Simulation summary

crystal, symmetry, case, functional, remark, EA [eV], measured
HfO2, Pca21, "(100) surface, 7.9 Å film", PBE, -, 2.9, HfO2 (phase not stated): electron affinity = 2.7 eV
ordered Zr0.25Ti0.75O2 (1 0 0) surface, Cmmm, 9.7 Å film, LDA, -, 6.1, -
SiSn, P-6m2, "(0001) surface, 7.0 Å film, hydrogen-capped", SCAN, -, 4.0, -
zincblende InP (1 1 0) surface, -, 8.3 Å film, HSE06@PBE, -, 3.7, "electron affinity = 4.4 eV ((110) face, derived from the photoelectric threshold)"
ferroelectric LiTaO3 (11-20) surface, R3c, 5.1 Å film, PBEsol, -, 2.5, -
MoSe2, -, sheet, PBEsol, -, 4.0, -
iridarsenite (IrAs2), P21/c, "(0 1 0) surface, 6.1 Å film", PBE, -, 4.5, -
YAlO3 (11-20) surface, R-3c, 5.3 Å film, RPBE, -, 1.9, -
HgSO4, Pmn21, "nanosheet, 1 layer", HSE06@PBE, -, 4.5, -
Al3BN4, -, nanosheet, rSCAN, -, 2.2, -
GaAl2N3 (1 0 0) surface, Cmc21, 4.7 Å film, HSE06@PBE, -, 3.3, -
MgZnSe2, -, "(11-20) film, about 10 Å thick, with O for the outermost Se", PBEsol, -, 3.7, -
3R-MoSSe, R3m, "nanosheet, 4 layers", rev-vdW-DF2, doubtful, 3.8, -
β-Si3N4 (0001) surface, -, 5.8 Å film, PBEsol, -, 3.9, Si3N4 (amorphous): electron affinity = 2 eV
ordered LiCl0.75Br0.25 (0 1 0) surface, C2/m, 5.5 Å film, PBEsol, -, 1.8, -
GaAl3PAs3 (11-20) surface, R3m, 4.0 Å film, PBE, -, 3.7, -
Ga3PAsSb, P3m1, "(11-20) surface, 6.1 Å film", PBEsol, -, 4.8, -
W2MoS6, -, nanosheet, r2SCAN, -, 4.2, -
Si2CGe, P3m1, "(11-20) surface, 6.9 Å film", PBEsol, -, 4.5, -
HfSiO4 (0 1 0) surface, Cmmm, 13.1 Å film, PBEsol, -, 5.7, -
Sb4Se3S3, P2/m, "sheet, 1 layer", r2SCAN+rVV10, -, 4.9, -
CuPt-type In0.5Ga0.5As (11-20) surface, -, 6.2 Å film, PW91, -, 4.7, -
HfZrSe4, -, sheet, PBEsol, -, 5.1, -
CuTe2Cl, P21/c, "sheet, 3 layers", LDA, -, 4.7, -
GeSiO3, R-3, "nanosheet, 2 layers", LDA, -, 2.5, -
ordered W0.5Mo0.5Te2, C2/m, "nanosheet, 1 layer", HSE06@PBE, -, 3.2, -
Sb2SSeTe, R3m, "nanosheet, 1 layer", r2SCAN+D3(BJ), doubtful, 4.5, -
orthorhombic PbF2 (0 1 0) surface, -, 7.7 Å film, RPBE, -, 2.0, -
ordered Ga0.75Al0.25As (0 1 0) surface, Cm, 4.1 Å film, HSE06@PBE, -, 3.4, -
Ga2TeSe, -, sheet, PBE+D3(BJ), -, 3.8, -
Ga8TeSe3S4, -, sheet, r2SCAN, doubtful, 3.7, -
InAl2P3, Cmc21, "(100) surface, 17.9 Å film", PBE+D3(BJ), -, 3.9, -